Crystal & Symmetry & System & Method & Remark & Volume [Å³ per atom] & measured \\
\hline
RbScZnCl$_6$ & P312 & - & SevenNet-l3i5+D3(BJ) (machine-learned potential) & - & 28 & - \\
SnGe9 & I-4m2 & - & r²SCAN+rVV10 & - & 24 & - \\
TiSi$_3$C$_4$ & Pmm2 & (001)-plane biaxial strain: -0.5% & PBEsol & - & 11 & - \\
Ga3B4P7 & I-4m2 & - & r²SCAN+rVV10 & - & 15 & - \\
CsRbCaClI$_3$ & Imm2 & - & MACE-MPA-0 (machine-learned potential) & - & 47 & - \\
Zr$_3$SSe$_5$ & P3m1 & - & GFN1-xTB (tight binding) & doubtful: it relaxed to a cell whose proportions differ from the given one's by over 8% & 24 & - \\
CaTi2O5 & Pmmn & - & BEEF-vdW & - & 14 & - \\
1T-HfSe$_2$ & P-3m1 & -2% [0001] uniaxial strain & PET-OMat-S+D3(BJ) (machine-learned potential) & - & 24 & - \\
Ti2Ag & I4/mmm & -1% uniaxial strain along [100] & rSCAN & - & 17 & - \\
HfFe$_4$Au & F-43m & - & LDA & - & 13 & - \\
ScTiCu$_4$GaAl & P4/mmm & - & PBEsol & - & 14 & - \\
LiTaPtZn & F-43m & - & PET-OMat-S (machine-learned potential) & - & 15 & - \\
LaSc$_2$F$_3$At$_6$ & Cm & - & r²SCAN+D3(BJ) & - & 29 & - \\
Ga$_3$AlBP$_5$ & Imm2 & - & GFN1-xTB (tight binding) & - & 20 & - \\
CuCrO2 & Cmcm & at 4.5 GPa & r2SCAN & - & 11 & CuCrO2 (R-3m) at ambient pressure: volume = 10.91 Å³/atom (diffraction) \\
MgHg$_3$Zn$_2$S$_2$Se$_4$ & P1 & - & PET-OMat-S+D3(BJ) (machine-learned potential) & - & 25 & - \\
In3Al2Sb3As2 & R3m & at 1.5 GPa & PBEsol & - & 29 & - \\
Y$_2$AsBi & P4/nmm & - & HSE06 & - & 32 & - \\
Ga$_3$P$_2$As & Imm2 & - & GFN1-xTB (tight binding) & - & 23 & - \\
NaHgTe & C2/m & - & optB88-vdW & - & 33 & - \\
AlGaSnI$_6$ & R3 & -0.5% [1-100] uniaxial strain & HSE06+D3(BJ) & - & 38 & - \\
Pb3BeN2O & P4/mmm & - & r2SCAN & - & 17 & - \\
La$_2$InGa & P4/mmm & - & PBEsol & - & 27 & - \\
SnGe$_2$N$_4$ & Imma & - & PBEsol & - & 11 & - \\
Sr2CuGa3 & Pmm2 & - & PET-OMAD-S (machine-learned potential) & - & 24 & - \\
MnP-type PdSi & Pnma & -1.2% biaxial strain in the (100) plane & PBEsol & - & 14 & unstrained PdSi (Pnma): volume = 14.65 Å³/atom (diffraction) \\
GaAl3N3P & Amm2 & -0.5% uniaxial strain along [010] & mBEEF & - & 13 & - \\
Ba2CdSeO6 & Fm-3m & - & AM05 & - & 14 & - \\
AlBN$_2$ & Pmc2$_1$ & (001)-plane biaxial strain: -0.5% & CHGNet 0.3.0 (machine-learned potential) & - & 8 & - \\
Mg$_3$Y$_2$La & P4/mmm & - & HSE06 & - & 29 & - \\
BaC$_2$ & C2/c & - & r2SCAN & doubtful: the cell isn't fully relaxed & 23 & - \\
La4Au2O & I4/mmm & - & HSE12s & - & 27 & - \\